According to HSE06, chalcopyrite CuGaSe2 (I-42d, #122) (+2.4% [110]/[001] shear strain) has a calculated minimum direct band gap of 1.357 eV, an energy difference ΔE with respect to the unstrained lattice of 1.675 meV per atom and a shear stress of 1.016 GPa. Experiment gives unstrained CuGaSe2 (chalcopyrite, I-42d) a band gap of 1.68 eV (300 K).
At the PBEsol0 level, BeP2 (P21/c) (at 2.5 GPa) shows a calculated minimum direct band gap of 2.405 eV.
According to MS2, HfMnIrGe (F-43m, #216) has a calculated minimum direct band gap of 0.377 eV.
At the GLLB-SC level, Hf2CN4 (P-3m1, #164) (+2% (0001) biaxial strain) shows a calculated minimum direct band gap of 4.215 eV.
According to AM05, Mg2Zn2SeTe3 (P-4m2) has a calculated minimum direct band gap of 1.758 eV.
According to r2SCAN, Ba3In2O6 (I4/mmm, #139) (-2.4% (001) biaxial strain) has a calculated minimum direct band gap of 2.203 eV.
At the r2SCAN level, BeCd2Te2Se (Cm, #8) shows a calculated minimum direct band gap of 1.242 eV.
According to evGW@r2SCAN, Sn2BiNbO6 (R3, #146) (uniaxial [11-20] strain of +4.5%, laterally clamped) has a calculated minimum direct band gap of 4.258 eV.
At the r2SCAN level, AuNa2AsS4 (Pmn21, #31) shows a calculated minimum direct band gap of 1.218 eV.
At the PBEsol level, K2LiScBr6 (I4/m) (+0.75% biaxial strain in the (001) plane) shows a calculated minimum direct band gap of 3.112 eV.
At the B3LYP level, CH6F6N3As (R-3m, #166) (at a pressure of 6 GPa) shows a calculated minimum direct band gap of 5.068 eV.
At the r2SCANh level, Pb2MgSTeSe (Cm, #8) shows a calculated minimum direct band gap of 1.169 eV.
At the HSE06 level, CaBi2ZrO6 (R3, #146) shows a calculated minimum direct band gap of 4.496 eV.
According to HSE06, 4H-Ge (P63/mmc) (+1% uniaxial strain along [0001]) has a calculated minimum direct band gap of 0.507 eV.
At the HSE06@PBE level, Pb4Bi4Se5Te5 (Pm, #6) (+0.8% (001) biaxial strain) shows a calculated minimum direct band gap of 0.987 eV.
According to DD-PBE0, C4H10O (P1, #1) (at a pressure of 6 GPa) has a calculated minimum direct band gap of 10.08 eV.
According to PBEsol, Ti3Si5C8 (P3m1) (+2% biaxial strain in the (11-20) plane) has a calculated minimum direct band gap of 0.621 eV.
At the optB88-vdW level, C7H10O5 (P1, #1) (at a pressure of 1 GPa) shows a calculated minimum direct band gap of 4.909 eV.
At the HSE06 level, Al8C2S7O (Cm, #8) (+0.75% (010) biaxial strain) shows a calculated minimum direct band gap of 3.124 eV, an energy difference ΔE with respect to the unstrained lattice of 0.635 meV per atom and a mean in-plane stress σ∥ (positive = tensile) of 0.821 GPa.
At the EV93 level, KTaO3 (Cmmm) shows a calculated minimum direct band gap of 3.158 eV. Measurements on KTaO3 (Pm-3m) find a smallest direct gap of 4.35 eV (single crystal, spectroscopic ellipsometry).
At the vdW-DF3-opt1 level, Ba5Bi2OTe (P4/mmm, #123) shows a calculated minimum direct band gap of 0.430 eV.
At the rev-vdW-DF2 level, cyclohexaselenium (Se) (remark: doubtful: two programs disagree under rev-vdW-DF2) shows a calculated minimum direct band gap of 0.994 eV. When Se (P3221) is measured, the smallest direct gap is 1.95 eV (at an unstated temperature).
At the PBEsol level, Cs2UO4 (I4/mmm, #139) (+0.75% (001) biaxial strain) shows a calculated minimum direct band gap of 1.822 eV.
At the HSE06 level, HgInAsSe (R3m) shows a calculated minimum direct band gap of 0.191 eV.